DFT results

Experiment gives unstrained BN (hexagonal, P63/mmc) a band gap of 6.4 eV (approximate). PBE+D3 gives w-BN (space group P6_3mc) (uniaxial strain ∥ [11-20]: -2%) a calculated electronic band gap of 5.06 eV.
r²SCAN gives BaMgTe2O7 (space group Ama2) (uniaxial ε_[100] = +3%, ε_⊥ = 0) (remark: doubtful) a directionally averaged hole effective mass (harmonic mean) of 2.114 m_0.
In experiments on unstrained AgZn (Pm-3m), the volume is 15.72 Å³/atom (diffraction). PET-OMat-S (machine-learned potential) gives β′-AgZn (space group Pm-3m) (-2.25% biaxial strain in the (001) plane) a V/N of 16.1 Å3/atom.
GGA-PBEsol predicts that Ga3Al2P3As2 (space group R3m) has an a of 3.916 Å, a c-axis length of 47.94 Å, a calculated density of 3.958 g cm⁻³, a mean NN distance of 2.383 Å, a d_min(Al–first shell) of 2.367 Å and a maximum distance from Al to its first-shell neighbors of 2.422 Å.
In the lab, unstrained Hg6Si2O7 (C2/m) shows a volume of 16.74 Å³/atom (diffraction). GGA-PBEsol gives edgarbaileyite (Hg6Si2O7) (uniaxial strain ∥ [010]: +1%) a V/N of 16.9 Å3/atom.
SevenNet-l3i5 (machine-learned potential) gives intermetallic Rb2BiPb3 (space group R-3m) a ΔH_f of -0.23 eV/atom.
PET-OMat-S+D3(BJ) (machine-learned potential) predicts that WSeTe (space group P63mc) (-1.5% biaxial strain in the (0001) plane) has a V/N of 21.6 Å3/atom.
PBE+D3(BJ) predicts that Ca2Mg2OF6 (space group Pmmn) has a calculated lowest direct bandgap of 4.766 eV.